Calculations on Al₉Co₂Sc₃ (Immm) with DFT (r2SCAN) yield a ΔHf of -0.43 eV/atom.
With DFT (r2SCAN), we obtain for Na6(SO4)2ClF (Fm-3m) a ΔHf of -2.10 eV/atom.
With hybrid DFT (HSE06), we obtain for ordered Mg₀.₁₂₅Zn₀.₈₇₅Se (F4̄3m) a ΔHf of -0.94 eV/atom.
With DFT (r2SCAN), we obtain for CoFe₃Nb₂ (P6₃/mmc) a ΔHf of -0.04 eV/atom.
With DFT (r2SCAN), we obtain for lanarkite-type dilead molybdate a ΔHf of -1.80 eV/atom. As measured, Pb2MoO5 (C2/m) has a formation enthalpy of -1274 kJ/mol (298.15 K, solution calorimetry).
With DFT (r2SCAN), we obtain for Cu₄Hf₃ (I4/mmm) a ΔHf of -0.15 eV/atom.
Calculations on FeCoB (Ima2) with DFT (r2SCAN) yield a ΔHf of -0.23 eV/atom.
With DFT (r2SCAN), we obtain for ordered Zr₀.₂₅Ti₀.₇₅ (P6₃/mmc) a ΔHf of 0.04 eV/atom.
Calculations on Ag2I3Br (P-1) with rev-vdW-DF2 yield a ΔHf of -0.15 eV/atom.
Calculations on BiSmS₃ (Pnma) with DFT (r2SCAN) yield a ΔHf of -1.41 eV/atom.
With DFT (r2SCAN), we obtain for FeB-type hafnium monosilicide a ΔHf of -0.86 eV/atom. Experiment gives HfSi (Pnma) a formation enthalpy of -142 kJ/mol (298 K).
With r²SCAN+U, we obtain for MnZnF₅ (C2/c) a ΔHf of -2.67 eV/atom.
With HSE06+D3, we obtain for TmAgS2 (I41md) a ΔHf of -1.56 eV/atom.
With DFT (r2SCAN), we obtain for ScZr6N8 (Fm-3m) a ΔHf of -1.90 eV/atom.
With hybrid DFT (HSE06), we obtain for thortveitite-type indium disilicate a ΔHf of -2.35 eV/atom.
With DFT (r2SCAN), we obtain for HfGe (Pnma) a ΔHf of -0.69 eV/atom.
Calculations on V₂La₃N₆ (I4/mmm) with DFT (r2SCAN) yield a ΔHf of -1.53 eV/atom.
With DFT (r2SCAN), we obtain for TlSe-type thallium indium disulfide a ΔHf of -0.68 eV/atom.
Calculations on rock-salt yttrium monosulfide (Fm3̄m) with DFT (r2SCAN) yield a ΔHf of -2.26 eV/atom.
Calculations on GaTa₂ (I4/mcm) with DFT (r2SCAN) yield a ΔHf of -0.30 eV/atom.
With DFT (r2SCAN), we obtain for Co4SnSb12 (Im-3) a ΔHf of -0.05 eV/atom.
Calculations on Li₃SbSe₄ (I4̄2m) with DFT (r2SCAN) yield a ΔHf of -0.90 eV/atom.
With DFT (r2SCAN), we obtain for Ag6Al (C2/m) a ΔHf of -0.02 eV/atom.
Calculations on Al₂Ba₃Ge₂ (Immm) with DFT (r2SCAN) yield a ΔHf of -0.59 eV/atom.
With DFT (r2SCAN), we obtain for Ni₂Sc₅Sb (I4/mcm) a ΔHf of -0.57 eV/atom.
With r²SCAN+rVV10, we obtain for (NH4)2Cu(C2O4)2 (P21/c) a ΔHf of -0.90 eV/atom.
With hybrid DFT (HSE06), we obtain for Ti₃FeNaO₈ (Cm) a ΔHf of -2.79 eV/atom.
Calculations on η-carbide Co₂Mo₄C with DFT (r2SCAN) yield a ΔHf of -0.01 eV/atom.
With hybrid DFT (HSE06), we obtain for TiV2O4 (Fd-3m) a ΔHf of -2.85 eV/atom.
Calculations on CoO₂ (cobalt dioxide) (C2/m) with r²SCAN+U+rVV10 yield a ΔHf of -0.83 eV/atom.
With DFT (r2SCAN), we obtain for ZnPdLu (P6̄2m) a ΔHf of -0.75 eV/atom.
With DFT (r2SCAN), we obtain for IrMoHf₂ (Fm3̄m) a ΔHf of -0.64 eV/atom.